DFT results

Experiment gives undoped V2O5 (Pmmn) an optical gap of 2.31 eV (powder, diffuse reflectance). At the DD-PBE0 level, a neutral O vacancy (site 3 of 3) in V2O5 in Fdd2 (28-atom cell) (remark: doubtful) shows a calculated widest gap near the Fermi level of 3.313 eV.
According to TASK, the point defect $\mathrm{Al_{Hg}}$ in Cd$_2$HgS$_2$Se in Cmc2$_1$ (1 in every 6 substituted) has a calculated widest gap near the Fermi level of 1.721 eV and a calculated gap between filled and empty levels of 0.000 eV.
At the DD-r2SCANH level, the point defect $\mathrm{Li_{Ti}}^{0}$ in LiTiNO in Pmmn (32-atom supercell) (remark: doubtful: a missing or small moment may come from starting with too little spin, or none) shows a calculated widest gap near the Fermi level of 1.961 eV, a net spin moment of the cell of 0.000 μB and a largest spin moment on one atom of 0.000 μB.
When InGaZnO4 (R-3m) is measured, the band gap is 3.5 eV (single crystal). At the LDA+U+SOC level, InGaZnO4 in R3m shows a calculated widest gap near the Fermi level of 1.613 eV and a calculated gap between filled and empty levels of 1.613 eV.
At the SOGGA11-X level, Cs$_2$TlRhCl$_6$ in Fm$\bar{3}$m shows a calculated widest gap near the Fermi level of 5.765 eV and a calculated gap between filled and empty levels of 5.765 eV.
Experiment gives undoped Sr2SnO4 (Cmce) an optical gap of 4.6 eV (roughly, at an unstated temperature, by optical absorption). According to hybrid DFT (HSE06), the point defect $\mathrm{Ti_{Sn}}$ in Sr$_2$SnO$_4$ in P4$_2$/ncm (1 in every 4 substituted) has a calculated widest gap near the Fermi level of 4.928 eV and a calculated gap between filled and empty levels of 4.928 eV.
According to r2SCAN+D3(BJ)-ATM, the point defect $\mathrm{Se_{P}}$ (site 1 of 2) in Sr$_3$Al$_2$P$_4$ in C2/c (1 in every 16 substituted) has a calculated widest gap near the Fermi level of 1.661 eV and a calculated gap between filled and empty levels of 0.000 eV.
At the PBE0 level, the point defect $\mathrm{Sn_{i}}^{0}$ in Mg$_2$PbSnS$_4$ in P2/m (32-atom supercell) shows a calculated widest gap near the Fermi level of 1.245 eV and a calculated gap between filled and empty levels of 1.245 eV.
At the DSH level, the point defect $\mathrm{Ir_{Ge}}$ in scheelite-type HfGeO$_4$ (with 25% iridium) shows a calculated widest gap near the Fermi level of 3.301 eV, a calculated gap between filled and empty levels of 3.301 eV, a net spin moment of the cell of 1 μB and a largest spin moment on one atom of 0.749 μB.
Measurements on undoped SiO2 (phase not stated) find a band gap of 9.0 eV (300 K). At the hybrid DFT (HSE06) level, the point defect $\mathrm{Te_{Si}}$ (site 1 of 2) in SiO$_2$ in C2/c (1 in every 12 substituted) shows a calculated widest gap near the Fermi level of 5.293 eV and a calculated gap between filled and empty levels of 5.293 eV.
At the vdW-DF2 level, the point defect $\mathrm{V_{Zr}}^{0}$ in HfZr$_2$Pt$_4$Sb$_4$ in I$\bar{4}$2m (33-atom supercell) shows a calculated widest gap near the Fermi level of 0.416 eV and a calculated gap between filled and empty levels of 0.000 eV.
At the hybrid DFT (HSE06) level, the point defect $\mathrm{O_{F}}$ (site 3 of 3) in BaSn$_2$F$_5$I in Pmma (1 in every 20 substituted) shows a calculated widest gap near the Fermi level of 3.006 eV and a calculated gap between filled and empty levels of 0.000 eV.
At the r2SCAN+D3(BJ)-ATM level, the point defect $\mathrm{Ga_{P}}^{0}$ (site 2 of 5) in In$_3$Ga$_4$P$_5$As$_2$ in Cm (42-atom supercell) (remark: doubtful) shows a calculated widest gap near the Fermi level of 0.434 eV.
According to TASK, C substituting for N (site 2 of 4) in Sc5InN6 in Pmmm (1 in 12) has a calculated widest gap near the Fermi level of 1.023 eV and a calculated gap between filled and empty levels of 0.000 eV.
In experiments on undoped AgAlO2 (3-layer polytype, R-3m), the band gap is 3.2 eV (powder, diffuse reflectance). At the DFT (r2SCAN) level, the point defect $\mathrm{Te_{Ag}}$ in 3R-AgAlO$_2$ (with 14.3% tellurium) shows a calculated widest gap near the Fermi level of 1.150 eV and a calculated gap between filled and empty levels of 0.000 eV.
At the hybrid DFT (HSE06) level, the point defect $\mathrm{Mg_{Ga}}^{0}$ in MgGaAlO$_4$ in Cm (28-atom supercell) shows a calculated widest gap near the Fermi level of 4.926 eV, a calculated gap between filled and empty levels of 0.227 eV, a net spin moment of the cell of 1 μB and a largest spin moment on one atom of 0.452 μB.
Experiment gives undoped Zn2TiO4 (cubic inverse spinel, Fd-3m) an optical gap of 3.56 eV (direct Tauc plot, phase assigned within multiphase powder, diffuse reflectance Tauc plot). At the r2SCAN+D3(BJ) level, the point defect $\mathrm{Ge_{Zn}}$ (6-fold site) in tetragonal Zn$_2$TiO$_4$ (1 in every 8 substituted) shows a calculated widest gap near the Fermi level of 1.584 eV and a calculated gap between filled and empty levels of 0.354 eV.
At the hybrid DFT (HSE06) level, Ca$_2$AgBiSe$_4$ in P2/m shows a calculated widest gap near the Fermi level of 1.635 eV and a calculated gap between filled and empty levels of 1.635 eV.
According to GW (G0W0@PBE), Pb$_7$S$_5$Se$_2$ in R$\bar{3}$m has a calculated widest gap near the Fermi level of 0.622 eV and a calculated gap between filled and empty levels of 0.622 eV.
According to DFT-PBEsol, the point defect $\mathrm{Cl_{S}}$ (next to 4 Bi) in SrBi$_2$S$_4$ in Cmcm (1 in every 16 substituted) (remark: doubtful: it relaxed to a cell whose proportions differ from the given one's by over 8%) has a calculated widest gap near the Fermi level of 0.706 eV and a calculated gap between filled and empty levels of 0.000 eV.
At the DFT (LDA) level, Bi$_2$O$_2$Se in I4/mmm shows a calculated widest gap near the Fermi level of 0.352 eV and a calculated gap between filled and empty levels of 0.352 eV.
According to hybrid DFT (HSE06), K2NiBr5 in I4mm (remark: doubtful) has a calculated widest gap near the Fermi level of 1.126 eV.
According to HSE12, a neutral Mn-on-Cr antisite in a sheet of MnCr2O8 (33-atom cell) (remark: doubtful: differences from other cells or methods may come from unequal k-meshes, smearings or other settings) has a calculated widest gap near the Fermi level of 2.096 eV and a calculated gap between filled and empty levels of 2.096 eV.
At the hybrid DFT (HSE06) level, the point defect $\mathrm{As_{In}}^{0}$ (site 3 of 4) in ordered In$_{0.8}$Al$_{0.2}$P$_{0.4}$As$_{0.6}$ in Imm2 (30-atom supercell) shows a calculated widest gap near the Fermi level of 0.768 eV and a calculated gap between filled and empty levels of 0.768 eV.
At the OFR2 level, the point defect $\mathrm{Ti_{Zr}}^{0}$ in ZrTi$_2$GeO$_8$ in C222 (72-atom supercell) shows a calculated widest gap near the Fermi level of 2.589 eV and a calculated gap between filled and empty levels of 2.589 eV.
At the hybrid DFT (HSE06) level, ordered Mg$_{0.5}$Zn$_{0.5}$S$_{0.75}$Se$_{0.25}$ in Pm shows a calculated widest gap near the Fermi level of 3.336 eV and a calculated gap between filled and empty levels of 3.336 eV.
At the DFT (r2SCAN) level, the point defect $\mathrm{Ge_{Si}}$ in wurtz-stannite MgCu$_2$SiSe$_4$ (1 in every 4 substituted) shows a calculated widest gap near the Fermi level of 1.033 eV and a calculated gap between filled and empty levels of 1.033 eV.
According to hybrid DFT (HSE06), a neutral Mg vacancy (site 1 of 3) in Mg3Cd2Zn2O7 in Cm (42-atom cell) has a calculated widest gap near the Fermi level of 1.621 eV, a calculated gap between filled and empty levels of 0.147 eV, a net spin moment of the cell of 2 μB and a largest spin moment on one atom of 0.633 μB.
According to hybrid DFT (HSE06), the point defect $\mathrm{V_{Br}}^{0}$ (site 2 of 3) in Li$_3$LuBr$_6$ in C2 (30-atom supercell) has a calculated widest gap near the Fermi level of 3.714 eV, a calculated gap between filled and empty levels of 1.407 eV, a net spin moment of the cell of 1 μB and a largest spin moment on one atom of 0.154 μB.
At the DD-RSH-CAM level, the point defect $\mathrm{V_{Se}}^{0}$ (next to 2 Cd and 2 Zn) in CdZn$_2$Se$_3$ in I$\bar{4}$m2 (30-atom supercell) shows a calculated widest gap near the Fermi level of 2.424 eV and a calculated gap between filled and empty levels of 2.424 eV.
Experiment gives PbS0.5Se0.5 (alloy, Fm-3m) a band gap of 0.33 eV (300 K). According to DFT (r2SCAN), Pb2SeS in P4/nmm has a calculated widest gap near the Fermi level of 0.671 eV and a calculated gap between filled and empty levels of 0.671 eV.
At the hybrid DFT (HSE06) level, the point defect $\mathrm{H_{i}}^{0}$ in TlHgInCl$_6$ in P312 (27-atom supercell) shows a calculated widest gap near the Fermi level of 1.744 eV, a calculated gap between filled and empty levels of 1.242 eV, a net spin moment of the cell of 1 μB and a largest spin moment on one atom of 0.445 μB.